Simulation summary

- AgTa (P4/mmm): r2SCAN+rVV10 DOS within ~0.2 eV of EF 0.803 states/eV per atom, average Fermi velocity 5.881 10⁵ m/s, Drude ħω_p (rms average over x, y and z) 7.065 eV, bare in-plane plasma frequency ωp,ab 7.846 eV, Drude ħω_p (c-axis component) 5.158 eV, ρ0λ averaged over transport directions 6.678 10⁻¹⁶ Ω m²
- SnTa2O6 (C2/c): HSE06 hybrid DFT mean atomic volume 13.0 A^3/atom; vs experiment: SnTa2O6 (Cc): volume 12.85 Å³/atom (diffraction)
- Ti3MoN2 (Imm2): HSE06 hybrid DFT (remark: doubtful: the average over energy may be far from the value at the Fermi level itself, and can even change the other way) DOS within ~0.2 eV of EF 0.472 states/eV per atom
- Ag2K2S4Th (C2/m): DFT (PBEsol) E_f -1.21 eV per atom
- MoO4Sn (P213): DFT (PBEsol) (remark: without LO-TO splitting) highest Γ-point phonon frequency 916 1/cm; vs experiment: MoO4Sn (P213): highest zone-centre phonon 911 cm⁻¹ (nanostructure, Raman)
- AlCuRu2 (P4/mmm), on the lattice of Pt2CuAl: r2SCAN meta-GGA avg. NN distance rNN 2.643 Å, avg. NN distance at the Ru site (12 neighbors) 2.699 Å
- Cs2MgH4 (I4/mmm), -2.4% biaxial strain in the (100) plane: PBEsol+D3 strain energy per atom 3.200 meV atom⁻¹, mean in-plane stress (negative in compression) -1.265 GPa
- Ba2CuO6Se (Fm-3m): GAM DOS within ~0.2 eV of EF 0.907 states/eV per atom, spin polarisation of the electronic states near the Fermi level -82.56 %, highest spin magnetic moment among all atomic sites 0.354 μB
- Ga4ScV2 (I4/mmm): r2SCAN+SOC mean atomic volume 15.3 A^3/atom
- Ti3Pt2Ga (P4/mmm): PET-OMat-S (machine-learned potential) (remark: without LO-TO splitting) highest Γ-point phonon frequency 277 1/cm
- ZrSnO4 (Cmmm), at 8 GPa: HSE06 hybrid DFT lattice constant a 6.687 Å, length of lattice vector b 6.754 Å, c 3.187 Å, theoretical density 6.321 g/cc, avg. NN distance rNN 2.044 Å, smallest first-neighbour distance of zirconium 2.066 Å
- PSSe2Zn (P-1): r2SCAN+D4 theoretical band gap 1.94 eV
- AlI6InNa4 (C2/m): HSE06 hybrid DFT (remark: doubtful: it includes the strain energy of another functional's geometry) Na2AlI3–Na2InI3 mixing energy (Immm endmembers as reference) 0.707 meV atom⁻¹
- Co4GeMn3 (I4/mmm), +1.6% biaxial strain in the (100) plane: PET-OMat-S (machine-learned potential) strain energy per atom 6.832 meV atom⁻¹, mean in-plane stress (negative in compression) 5.698 GPa
- Sr2CoZnO2Se2 (P3m1): HSE06 hybrid DFT (remark: not the ground state) mean atomic volume 20.7 A^3/atom
- CaInICl2 (Cmc21): r2SCAN meta-GGA hole eff. mass (directional harmonic avg.) 2.787 mₑ, max. Γ phonon freq. (computed cell) 228.5 1/cm, CaInCl3–CaInI3 mixing energy (Cmcm endmembers as reference) 4.876 meV atom⁻¹